MACE-MPA-0 (machine-learned potential) predicts that SrMnPbBi (space group I4/mmm, #139) (remark: not the ground state) has a min. optical phonon freq. at Γ (imag. as negative) of 19.36 cm-1. DFT (PBEsol) gives Ta₃As₅ (space group Pmmm, #47) (P = 12 GPa) a computed energy band gap of 0.00 eV. DFT (PBE) predicts that wurtzite ZnTe (space group P63mc) (+0.8% biaxial strain in the (0001) plane) has an elastic strain energy of 0.979 meV/atom and a ⟨σ∥⟩ (tension positive) of 0.739 GPa. HSE06@PBE gives cristobalite-type BAsO4 (space group I-4) (-1.5% biaxial strain in the (110) plane) a computed energy band gap of 6.51 eV. DFT (PBE) predicts that a sheet of PtZrTiS₆ has an E_form of -1.02 eV/atom. DFT (PBEsol) predicts that SrFe₂P₄O₁₄ (space group P1̄, #2) (ferromagnetically ordered) has a magnetic moment of 0.48 μ_B/atom. DFT (LDA) predicts that GaB₇N₈ (space group Imm2, #44) has a hole effective mass (harmonic mean over directions) of 0.811 m0. DFT (r2SCAN) predicts that Zn₄TeSSe₂ (space group P3m1, #156) (biaxially strained by +2% in the (0001) plane, cell otherwise fixed) has a hole effective mass (harmonic mean over directions) of 0.323 m0 and a ⟨σ∥⟩ (tension positive) of 2.744 GPa. revTPSS predicts that MnPd (space group Pm3̄m, #221) (remark: not the ground state; doubtful) has a spin polarization ratio near the Fermi energy of -38.78 %. DFT (LDA) gives TaNS (space group P2₁/c, #14) a min. optical phonon freq. at Γ (imag. as negative) of 124.1 cm-1. DFT (PBEsol) predicts that spinel ZnIn₂O₄ (space group Fd3̄m, #227) (remark: without LO-TO splitting) has a top zone-centre optical mode of 575 cm-1. DFT (PBEsol) gives 8H-SiC (+2% isotropic strain within the (0001) plane) a cell length a of 3.141 angstrom, a c lattice constant of 20.05 angstrom, a crystallographic density Dx of 3.109 g/cm3, an average nearest-neighbour interatomic distance of 1.893 angstrom, a shortest center-to-vertex distance in the C coordination polyhedron of 1.891 angstrom and a maximum first-shell bond length around carbon of 1.916 angstrom. Experiment gives unstrained SiC (6H, P63mc) a density of 3210 kg/m³ (300 K). Experiment gives unstrained SiC (8H, P63mc) a = 3.079, c = 20.147 Å (300 K). GW (G0W0 from PBE) gives Ga₂AlP₃ (space group I4̄m2, #119) (+1.5% isotropic strain within the (001) plane) a computed minimum direct energy gap of 2.216 eV. DFT (PBEsol) predicts that VTiCN (space group P4/mmm, #123) (remark: without LO-TO splitting) has a top zone-centre optical mode of 646 cm-1. DFT (PBEsol) predicts that K4ZnAsP (space group R3m) (+3% uniaxial strain along [11-20]) (remark: doubtful) has a hole effective mass (harmonic mean over directions) of 2.140 m0. DFT (PBEsol) predicts that Sb₂VFeO₆ (space group R3, #146) (remark: not the ground state; doubtful) has an E_form of -1.52 eV/atom. DFT (PBE) gives LiBPbO₄ (space group I4̄, #82) a bulk modulus B of 72 GPa. DFT (PBEsol) gives HfTaNb₂N₄ (space group P2/m, #10) (P = 10 GPa) a density of states within about 0.2 eV of the Fermi energy of 0.379 states/eV per atom. DFT (PBEsol) predicts that InAlAsP (space group Pmm2, #25) (+1% axial strain in the [100] direction) has an elastic strain energy of 0.719 meV/atom and a uniaxial tensile stress (negative in compression) of 0.938 GPa. DFT (PBE) gives γ-CuI (space group F4̄3m, #216) (remark: doubtful) an average volume per atom of 28.5 A^3/atom. In experiments on CuI (F-43m), the volume is 27.74 Å³/atom (diffraction). SevenNet-0 (machine-learned potential) gives Y₂ScBiO₆ (space group R3, #146) a C44 of 52.88 GPa. RPBE gives TiRh₂Al (space group P4/mmm, #123) (remark: without LO-TO splitting) a top zone-centre optical mode of 293 cm-1. DFT (r2SCAN) gives Al₅InAs₆ (space group P31m, #157) a hole effective mass (harmonic mean over directions) of 0.292 m0. DFT (PBE) predicts that WC-type VN (space group P-6m2) (at 9 GPa) (remark: doubtful: it includes the strain energy of another functional's geometry) has a ΔH relative to the NaCl-type structure of -200.8 meV/atom.